Simulation summary

crystal  space group  system  functional  remark  result  measured
Sc2S2Se  Immm  +2% uniaxial strain along [001]  mBJ  -  calculated direct band gap 2.149 eV  -
AlGaSeS  #156  biaxial ε_∥ = -2%, (0001) plane  r2SCAN+rVV10  -  calculated direct band gap 2.756 eV  -
rock-salt CaO  #225  +3.6% [110]/[001] shear strain  HSE  -  calculated direct band gap 5.663 eV; total energy per atom referenced to zero strain 4.529 meV per atom; σ_shear 2.919 GPa  unstrained CaO (NaCl structure, Fm-3m): smallest direct gap = 6.88 eV (2 K, at X)
CuRbCl2  #129  -  RS-DDH  -  calculated direct band gap 4.786 eV  -
Rb2SeO2F4  I4/m  on the lattice of Rb2TeO2F4  r2SCAN+D3(BJ)  doubtful  calculated direct band gap 3.832 eV  -
SiO2  P21/c  +1.5% biaxial strain in the (100) plane, other dimensions held  r2SCAN+D4  -  calculated direct band gap 6.267 eV  unstrained SiO2 (P42/mnm): optical gap = 8.75 eV (single crystal, 290 K, optical absorption threshold)
Zn2Mg3O5  #139  +1.8% [001]/[100] shear strain  HSE  -  calculated direct band gap 4.847 eV  -
GaScN2  #129  -  r²SCAN  -  calculated direct band gap 0.833 eV  -
WY2N4  #70  in the La2WN4 lattice  DSH  -  calculated direct band gap 2.747 eV  -
wurtzite ZnTe  -  +0.75% axial strain in the [11-20] direction  GLLB-SC  -  calculated direct band gap 1.949 eV  ZnTe (P63mc): band gap = 2.3 eV (nanostructure, micro-photoluminescence of single nanowires at room temperature)
LaPO3  #160  -  r2SCANh  -  calculated direct band gap 4.800 eV  -
ScAgSSe  R3m  -  HSE  -  calculated direct band gap 2.776 eV  -